Computed values

Compound; Space group; Case; Functional; Result; experiment
HfZrNi₂Si₄; Pm; +1.5% (001) biaxial strain, out-of-plane dimension fixed; DFT-LDA; DOS near EF (about ±0.2 eV) 0.301 states/eV per atom; -
AlBN₂; P3m1; ε_biax = -3.6% in the (0001) plane; DFT (PBE); static εr 9.5; -
thortveitite-type In₂Ge₂O₇; C2/m; +0.8% uniaxial strain parallel to [100]; DFT (PBE); "lattice parameter a 6.810 Å; b 8.919 Å; c 4.996 Å; ρ_calc 5.464 g/cm^3; average distance from each atom to its closest neighbor 1.837 Å; smallest first-neighbour distance of indium 2.145 Å"; In2Ge2O7 (C2/m): a = 6.647, b = 8.773, c = 4.918 Å (300 K, X-ray diffraction, on the paper's own axes)
Nb₂CN; Imm2; -; DFT (PBE); average volume per atom 11.0 Å³ per atom; -
BiVC₂; P6₃mc; -; DFT-LDA; average volume per atom 16.6 Å³ per atom; -
WHfS₂Te₂; P3m1; -; rev-vdW-DF2; DOS near EF (about ±0.2 eV) 0.425 states/eV per atom; -
stishovite (SiO₂); -; strained +3.6% in shear between [100] and [001]; DFT-LDA; static εr 10.2; unstrained SiO2 (amorphous, quartz glass): static permittivity 3.8
InGaAl₂Sb₄; Pm; -1.5% uniaxial strain parallel to [001]; DFT (PBEsol); "lattice parameter a 7.628 Å; b 4.441 Å; c 7.533 Å; ρ_calc 4.988 g/cm^3; average distance from each atom to its closest neighbor 2.669 Å; smallest first-neighbour distance of aluminum 2.655 Å"; -